HfMoP [No. 189]; r²SCAN; mean on site force constant (Hf) 189 N/m; mean on site force constant (Mo) 282 N/m; mean on site force constant (P) 214 N/m
Mg2GeO4 [No. 74], 300 K; r²SCAN; frequency below which heat is carried (50%) 85 cm-1; frequency below which heat is carried (90%) 220 cm-1
MgHgZn2S4 [No. 121], valence-band holes; HSE06+SOC; Seebeck coefficient at 900 K (doping 1e+18 per cm³) 759 μV/K; Seebeck coefficient at 900 K (doping 1e+19 per cm³) 561 μV/K; Seebeck coefficient at 900 K (doping 1e+20 per cm³) 364 μV/K; Seebeck coefficient at 900 K (doping 1e+21 per cm³) 182 μV/K
Mg2ZnMoN4 [No. 121]; r²SCAN; strongest Raman line 866 cm-1; strongest Raman line percent of area 66; strongest Raman line efficiency 840 ×10⁻⁹ per cm per sr; total Raman efficiency 1300 ×10⁻⁹ per cm per sr; mean electronic permittivity 5.65
2H-NbSe2; r2SCAN+rVV10; highest phonon frequency 302 cm-1; mean phonon frequency 177 cm-1; Debye temperature of the mean phonon frequency 339 K; widest phonon gap 0 cm-1; zero point energy 32.9 meV/atom; isochoric specific heat at 298 K 0.279 J/(g K); vs experiment: Debye temperature = 224 K (layered hexagonal, single crystal, calorimetric, specific heat)
Th2B2C3 [No. 58]; r²SCAN; rms displacement along one axis at 0 K (Th) 0.027 Å; rms displacement along one axis at 0 K (B) 0.057 Å; rms displacement along one axis at 0 K (C) 0.057 Å
Sc3Cu4Si4 [No. 71]; r²SCAN; rms displacement along one axis at 298 K (Sc) 0.072 Å; rms displacement along one axis at 298 K (Cu) 0.083 Å; rms displacement along one axis at 298 K (Si) 0.072 Å
GaAl2As3 [No. 9], 600 K; r²SCAN; cubic forces at classical thermal displacements percent of harmonic 23; four phonon percent of heat carrying phonons scattering 17
AgTeO4 [No. 14]; HSE; electronic permittivity 6.10; refractive index 2.47; birefringence 0.403; reflectance below the gap 0.180; electronic polarisability 10.7 Å³ per formula unit
FeTiF6 [No. 2]; HSE; electronic permittivity 2.51; refractive index 1.59; birefringence 0.067; reflectance below the gap 0.051; electronic polarisability 8.62 Å³ per formula unit
BiS2 [No. 12], 300 K; r2SCAN+rVV10; cubic forces at classical thermal displacements percent of harmonic 19; four phonon percent of heat carrying phonons scattering 12; tunnelling percent of conductivity 12
chalcopyrite-type ZnSiP2, valence-band holes; r2SCAN+SOC; Seebeck coefficient at 300 K (doping 1e+18 per cm³) 466 μV/K; Seebeck coefficient at 300 K (doping 1e+19 per cm³) 285 μV/K; Seebeck coefficient at 300 K (doping 1e+20 per cm³) 150 μV/K; Seebeck coefficient at 300 K (doping 1e+21 per cm³) 54 μV/K